Computed values

crystal	symmetry	system	experiment	functional	remark	result
InAuAl₂P₄	Pmm2	-	-	GFN1-xTB (tight binding)	-	B_0 74 GPa
GeSe	-	sheet, +1% biaxial strain in its plane	-	DFT (LDA)	-	E_vac − E_CBM 3.66 eV
ScBi2FeO6	R3	-	-	r2SCAN+rVV10	-	magnetic moment 0.50 Bohr magnetons per atom
Ga₅AlAs₆	Cm	-	-	PET-OMat-S (machine-learned potential)	-	lowest optical-branch frequency at the BZ center (negative for an imaginary mode) 55.76 cm^-1
Sb₂SeTe₂	-	isolated sheet	-	DFT-r2SCAN	doubtful	E_vac − E_CBM 4.72 eV
KLaTi2O6	P4/mmm	+1.2% shear strain between [100] and [001]	-	MACE-MPA-0 (machine-learned potential)	-	E_strain 0.515 meV/atom; stress in shear 1.133 GPa
LaBO3	Pnma	-	-	DFT-r2SCAN	-	lowest optical-branch frequency at the BZ center (negative for an imaginary mode) 101.7 cm^-1
Cu₂CdSnO₄	P3̄m1	(112̄0) biaxial strain, ε = +0.8%	-	DFT (LDA)	-	E_strain 1.026 meV/atom; half-trace of the in-plane stress tensor (compression negative) 1.615 GPa
YSc6InN8	C2/m	at 12 GPa	-	PET-OMat-S (machine-learned potential)	-	volume 11.5 Å^3/atom
CoNi₃W₈	Pm3̄m	-	-	DFT-PBE	-	E_f 0.77 eV atom⁻¹
ordered InP₀.₄As₀.₆	Imm2	-	InP0.4As0.6 (alloy, F-43m): band gap 0.79 eV (film, 77 K, photoluminescence)	DFT-HSE06	-	computed minimum direct band gap 0.707 eV
GaAs (gallium arsenide)	F4̄3m	using the GaP cell parameters	unstrained GaAs (zincblende, F-43m): band gap 1.42 eV (300 K, spectroscopic ellipsometry)	PBE+D3(BJ)	-	computed minimum direct band gap 1.293 eV
TiMoSe₄	P6̄m2	using the WMoSe₄ cell parameters	-	DFT (LDA)	-	average DOS within approximately ±0.2 eV of the Fermi level 0.250 states/eV per atom
ErS₂	P4/nmm	-	-	DFT-PBEsol	-	volume 18.6 Å^3/atom
ordered PtS₀.₇₅Se₀.₇₅Te₀.₅	Pm	under uniaxial strain of -0.8% in the [010] direction	-	PET-OMat-S (machine-learned potential)	doubtful: it relaxed to a cell whose proportions differ from the given one's by over 8%	E_strain 0.376 meV/atom; tension-positive uniaxial stress -0.682 GPa
ordered CdS₀.₂₅Se₀.₂₅Te₀.₅	Pm	-	-	DFT (LDA)	doubtful: it includes the strain energy of another functional's geometry	E_f -0.32 eV atom⁻¹
NaSr₂SiI	P4mm	under uniaxial strain of +1% in the [001] direction	-	DFT-r2SCAN	-	volume 43.9 Å^3/atom
CsMgF₃ (cesium magnesium fluoride)	Pm3̄m	under uniaxial strain of +3% in the [111] direction	-	DFT-PBEsol	-	unit cell dimension a 4.208 Å; ρ 4.779 g/cm³; mean nearest-neighbour distance 2.271 Å; shortest center-to-vertex distance in the Mg coordination polyhedron 2.104 Å; distance from magnesium to the furthest atom in its first coordination sphere 2.104 Å; avg. transverse strain ε_T -0.578 %
TaZrS4	P2/m	-	-	rev-vdW-DF2	-	average DOS within approximately ±0.2 eV of the Fermi level 0.352 states/eV per atom
AlBNAs	P6̄m2	using the AlBNP cell parameters	-	PBE+D3(BJ)	-	G_Hill 40.23 GPa; Young's modulus (Voigt–Reuss–Hill average) 107.9 GPa; elastic stiffness constant C11 499.6 GPa; elastic stiffness constant C12 239.6 GPa; elastic stiffness constant C13 14.84 GPa
MgO	F-43m	-	MgO (Fm-3m): bulk modulus 164 GPa	DFT-r2SCAN	-	B_0 125 GPa
Mn₃Ni₃Sn₂	Pm	under uniaxial strain of +2.4% in the [100] direction	unstrained Ni1.5Mn1.5Sn (alloy, Fm-3m): saturation moment per atom 1 μB (3 K, SQUID M(H) extrapolated from 7 T to zero field)	DFT-PBE	-	magnetic moment 0.56 Bohr magnetons per atom
NdFeNi4	P-6m2	-3.6% uniaxial strain along [0001]	unstrained NdFeNi4 (alloy, P6/mmm): saturation moment per atom 1.217 μB (4.2 K, magnetization)	DFT-PBEsol	-	magnetic moment 1.12 Bohr magnetons per atom
WMoN2	P-6m2	+2% biaxial strain in the (0001) plane, other dimensions held	-	PET-MAD-S 1.6 (machine-learned potential)	-	E_strain 16.62 meV/atom; half-trace of the in-plane stress tensor (compression negative) 12.59 GPa